Relaxed structures from a DFT study of Be on Mg's site in MgF2 (P42/mnm)

They can include metastable forms and reference structures, such as a clean host or a free molecule. Learned potentials proposed many of the starting structures, and made any amorphous part.

A periodic cell (BeF52Mg25, charge +1, net moment 1 μB), relaxed in DD-RSH-CAM with forces of up to 0.11 eV/Å left:
78
Lattice="9.2388 0 -3.0447 0 4.6194 -9.1341 4.6194 9.2388 0" pbc="T T T"
F 8.475 5.5 -10.915
Mg 6.936 6.912 -10.684
F 10.158 8.361 -10.661
F 10.181 12.911 -10.68
F 8.354 10.153 -10.647
Mg 11.395 11.384 -10.505
Mg 9.233 4.607 -9.239
F 6.062 5.992 -9.172
F 10.645 6.025 -9.187
F 7.831 7.786 -9.158
F 12.426 12.405 -9.177
Mg 4.643 4.618 -9.129
Be 0.32 4.946 -9.136
F 1.405 6.038 -9.143
F 3.207 7.836 -9.147
Mg 4.628 9.226 -9.129
Mg 9.192 9.191 -9.111
F 6.013 10.651 -9.135
F 7.885 12.436 -9.134
F 10.601 10.58 -9.009
F 0.89 3.86 -7.873
F 8.307 5.476 -7.682
F 5.543 3.706 -7.599
F 3.738 5.539 -7.623
Mg 6.923 6.907 -7.613
Mg 2.347 6.96 -7.605
F 5.511 8.335 -7.603
F 10.125 8.303 -7.596
F 8.309 10.121 -7.6
F 12.961 10.132 -7.552
F 3.68 10.167 -7.624
Mg 6.928 11.572 -7.643
Mg 11.557 11.531 -7.548
F 10.596 5.965 -6.211
F 3.185 3.233 -6.118
Mg 4.621 4.618 -6.087
Mg 9.197 4.575 -6.146
F 6.029 6.023 -6.081
F 7.832 7.816 -6.085
F 3.218 7.86 -6.09
Mg 4.637 9.25 -6.053
Mg 9.229 9.23 -6.086
F 5.995 10.685 -6.128
F 7.845 3.164 -6.043
F 10.682 10.598 -6.025
Mg 11.389 6.771 -4.714
Mg 2.296 2.312 -4.589
F 0.867 3.69 -4.641
F 5.527 3.715 -4.561
F 10.157 3.744 -4.582
F 3.722 5.539 -4.568
F 8.353 5.533 -4.581
Mg 2.312 6.931 -4.616
Mg 6.919 6.932 -4.556
F 8.328 10.13 -4.57
Mg 6.937 2.291 -4.518
F 5.515 8.347 -4.51
F 10.159 8.285 -4.537
F 8.478 0.882 -4.31
F 3.209 3.236 -3.073
Mg 9.216 4.61 -3.051
F 1.405 1.412 -3.028
F 6.022 1.378 -3.036
F 7.811 3.239 -3.036
Mg 4.63 4.632 -3.05
F 10.666 6.045 -3.043
F 6.004 6.069 -3.002
F 3.181 7.806 -2.993
F 7.807 7.846 -3.017
F 12.507 7.878 -3.045
Mg 9.212 9.236 -3.04
Mg 4.619 9.234 -2.947
Mg 2.341 2.343 -1.56
F 3.729 0.902 -1.515
F 5.507 3.718 -1.525
F 3.677 5.556 -1.497
Mg 6.926 6.956 -1.487
F 5.513 8.48 -1.273
